[SCAN] parawollastonite-type CdSiO3: volume per atom = 12.7 Å³ per atom; vs measured: volume 12.62 Å³/atom (293 K, diffraction)
[rev-vdW-DF2] CsGeB3O7 [Pna21]: volume per atom = 13.7 Å³ per atom; vs measured: volume 13.69 Å³/atom (293 K, diffraction)
[BLYP] Heusler Pd2ZrIn: volume per atom = 19.1 Å³ per atom
[r2SCAN+rVV10, at 300 K with vibrations] rock-salt SnTe [Fm-3m]: volume per atom = 32.4 Å³ per atom; vs measured: volume 31.45 Å³/atom (diffraction)
[PBE0] alpha-SnS [Pnma]: volume per atom = 25.3 Å³ per atom; vs measured: volume 24.31 Å³/atom (diffraction)
[rev-vdW-DF2] AlB2-type TiB2: volume per atom = 8.5 Å³ per atom; vs measured: volume 8.59 Å³/atom (diffraction)
[revPBE+D3] Heusler Pd2MnSn: volume per atom = 15.7 Å³ per atom; vs measured: volume 16.25 Å³/atom (diffraction)
[PBEsol] Cs2AgSbCl6 double perovskite [Fm-3m]: volume per atom = 29.5 Å³ per atom; vs measured: volume 30.32 Å³/atom (213 K, diffraction)
[PBE] NaLuS2 [R-3m]: volume per atom = 22.0 Å³ per atom; vs measured: volume 21.69 Å³/atom (300 K, diffraction)
[vdW-DF2] periclase (MgO): volume per atom = 9.8 Å³ per atom; vs measured: volume 9.34 Å³/atom (296 K, diffraction)
[PBE0] Mn4Nb2O9 [P-3c1]: volume per atom = 11.6 Å³ per atom; vs measured: volume 11.74 Å³/atom (diffraction)
[rVV10] A15 Mo3Al: volume per atom = 15.6 Å³ per atom